DFT-PBEsol run on hexagonal trivanadium silicide [#194] finished: formation energy = -0.32 eV per atom [experiment: V3Si (A15, Pm-3n): formation enthalpy -37 kcal/mol, or -0.401 eV/atom (298 K)]
DFT-PBE run on tetragonal ordered In0.5Sc0.5N [#115] finished: formation energy = -0.93 eV per atom
RPBE run on h-MgO [P63/mmc] finished: formation energy = -2.64 eV per atom [experiment: MgO (Fm-3m): formation enthalpy -601.7 kJ/mol (298 K, Kubaschewski thermochemical tables)]
LAK run on orthorhombic MoW2O9 [#65] (remark: doubtful: it includes the strain energy of another functional's geometry) finished: formation energy = -2.25 eV per atom
PET-OMat-S (machine-learned potential) run on MoIrSi [F-43m] finished: formation energy = -0.27 eV per atom
DFT (LDA) run on CdHgI4 [C2/m] finished: formation energy = -0.90 eV per atom
r2SCAN+rVV10 run on orthorhombic InAg2Sb [#51] (remark: doubtful: it includes the strain energy of another functional's geometry) finished: formation energy = 0.06 eV per atom
SevenNet-l3i5 (machine-learned potential) run on monoclinic ordered Hf0.5Ti0.5O2 [#11] finished: formation energy = -3.23 eV per atom [experiment: HfTiO4 (orthorhombic alpha-PbO2 type, disordered, Pbcn): formation enthalpy -2034 kJ/mol (powder, 298 K, oxide-melt solution calorimetry with tabulated oxide enthalpies)]